Calculated properties

We ran r2SCAN+U+rVV10 on CrTl₃BrCl₄ (C2/c) and found that its maximum magnetic moment on an individual atom is 3.44 μB, its magnetic polarization J is 0.00 T and its lowest energy among non-FM spin configurations, referenced to FM is -8 meV per magnetic atom.
We ran r2SCAN+U+rVV10 on K3Fe2Cl9 (P-3m1) and found that its maximum magnetic moment on an individual atom is 3.96 μB, its magnetic polarization J is 0.00 T and its lowest energy among non-FM spin configurations, referenced to FM is -84 meV per magnetic atom.
We ran r2SCAN on LiCuFeF6 (C2) and found that its maximum magnetic moment on an individual atom is 3.97 μB, its magnetic polarization J is 0.00 T and its lowest energy among non-FM spin configurations, referenced to FM is -2 meV per magnetic atom.
When AlEu₂SiO₆ (C2) is calculated with r2SCAN, the maximum magnetic moment on an individual atom is 6.46 μB, the magnetic polarization J is 0.00 T and the magnitude of the spin polarization at the Fermi level is 0.0 %.
When Mn₃Li₅O₈ (P2/m) is calculated with r2SCAN+U (remark: the magnetic order is undecided), the maximum magnetic moment on an individual atom is 3.32 μB, the magnetic polarization J is 0.86 T and the lowest energy among non-FM spin configurations, referenced to FM is 0.0 meV per magnetic atom.
We ran r2SCAN+U on Fe₈Ge₃O₁₆ (P1) and found that its maximum magnetic moment on an individual atom is 3.97 μB, its magnetic polarization J is 1.04 T and its lowest energy among non-FM spin configurations, referenced to FM is -80.9 meV per magnetic atom.
We ran r2SCAN+rVV10 on CrNbF6 (R-3) and found that its maximum magnetic moment on an individual atom is 2.69 μB, its magnetic polarization J is 0.58 T and its lowest energy among non-FM spin configurations, referenced to FM is 26 meV per magnetic atom.
When fresnoite-type V₃Cs₂O₈ is calculated with r2SCAN+U (remark: the magnetic order is undecided), the maximum magnetic moment on an individual atom is 0.66 μB, the magnetic polarization J is 0.05 T and the lowest energy among non-FM spin configurations, referenced to FM is 0.0 meV per magnetic atom.
When Ni₈Rb₉O₁₇ (Cm) is calculated with r2SCAN+U (remark: the magnetic order is undecided), the maximum magnetic moment on an individual atom is 0.82 μB, the magnetic polarization J is 0.14 T and the magnitude of the spin polarization at the Fermi level is 100 %.
When PdCo₇ (P4/mmm) is calculated with r2SCAN, the maximum magnetic moment on an individual atom is 2.09 μB, the magnetic polarization J is 1.76 T, the magnitude of the spin polarization at the Fermi level is 73 % and the lowest energy among non-FM spin configurations, referenced to FM is 10 meV per magnetic atom.
We ran r2SCAN on BiMnBaSb (I4/mmm) and found that its maximum magnetic moment on an individual atom is 4.23 μB, its magnetic polarization J is 0.00 T, its magnitude of the spin polarization at the Fermi level is 0.0 % and its lowest energy among non-FM spin configurations, referenced to FM is -305.6 meV per magnetic atom.
We ran r2SCAN+U on Na4FeOF4 (P-1) and found that its maximum magnetic moment on an individual atom is 3.32 μB, its magnetic polarization J is 0.00 T and its lowest energy among non-FM spin configurations, referenced to FM is -31 meV per magnetic atom.
When Mn2O(AsO4) (C2/c) is calculated with r2SCAN, the maximum magnetic moment on an individual atom is 4.12 μB, the magnetic polarization J is 0.00 T and the lowest energy among non-FM spin configurations, referenced to FM is -39 meV per magnetic atom.
We ran PBE on PtMgGd (P-62m) and found that its maximum magnetic moment on an individual atom is 7.00 μB, its magnetic polarization J is 0.00 T, its magnitude of the spin polarization at the Fermi level is 0.0 % and its lowest energy among non-FM spin configurations, referenced to FM is -5 meV per magnetic atom. As measured, PtMgGd (P-62m) has a net moment of 2.41 μB/atom.
We ran PBE on MoK₃F₆ (Fm-3m) and found that its maximum magnetic moment on an individual atom is 1.68 μB, its magnetic polarization J is 0.00 T and its lowest energy among non-FM spin configurations, referenced to FM is -1 meV per magnetic atom.
We ran r2SCAN+rVV10 on BiAgF₇ (Imma) and found that its maximum magnetic moment on an individual atom is 0.42 μB, its magnetic polarization J is 0.00 T and its lowest energy among non-FM spin configurations, referenced to FM is -49 meV per magnetic atom.
When SnMnCu₂Te₄ (I-42m) is calculated with r2SCAN, the maximum magnetic moment on an individual atom is 4.35 μB and the magnetic polarization J is 0.00 T.
When Fe₃Sr₂O₆Cl (P2₁) is calculated with r2SCAN (remark: the magnetic order is undecided), the maximum magnetic moment on an individual atom is 3.47 μB, the magnetic polarization J is 0.00 T and the lowest energy among non-FM spin configurations, referenced to FM is -454 meV per magnetic atom.
We ran PBE on hexagonal CrCsCl₃ (P6₃/mmc) and found that its maximum magnetic moment on an individual atom is 3.39 μB, its magnetic polarization J is 0.00 T and its lowest energy among non-FM spin configurations, referenced to FM is -28 meV per magnetic atom. Measurements on CrCsCl3 (phase not stated) find an ordered moment of 3.2 μB (for Cr, neutron diffraction).
We ran r2SCAN+U on CoRbF₄ (P4/mmm) and found that its maximum magnetic moment on an individual atom is 3.09 μB, its magnetic polarization J is 0.00 T and its lowest energy among non-FM spin configurations, referenced to FM is -139.2 meV per magnetic atom.
We ran r2SCAN+U+rVV10 on NaNiPO₄·3H₂O (P3) (remark: the magnetic order is undecided) and found that its maximum magnetic moment on an individual atom is 1.74 μB, its magnetic polarization J is 0.18 T and its lowest energy among non-FM spin configurations, referenced to FM is 0.0 meV per magnetic atom.
When MnBaSb₂ (P4/nmm) is calculated with PBE, the maximum magnetic moment on an individual atom is 3.78 μB, the magnetic polarization J is 0.00 T, the magnitude of the spin polarization at the Fermi level is 0.0 % and the lowest energy among non-FM spin configurations, referenced to FM is -377 meV per magnetic atom. When MnBaSb2 (I4/mmm) is measured, the ordered moment is 3.95 μB (for Mn, at 4 K, by neutron diffraction, on a single crystal).
When RhLi₂F₇ (P4₂/m) is calculated with r2SCAN, the maximum magnetic moment on an individual atom is 1.01 μB, the magnetic polarization J is 0.00 T and the lowest energy among non-FM spin configurations, referenced to FM is -4 meV per magnetic atom.
We ran r2SCAN on W4NiP (P4/mcc) and found that its maximum magnetic moment on an individual atom is 0.31 μB, its magnetic polarization J is 0.00 T, its magnitude of the spin polarization at the Fermi level is 0.0 % and its lowest energy among non-FM spin configurations, referenced to FM is -5 meV per magnetic atom.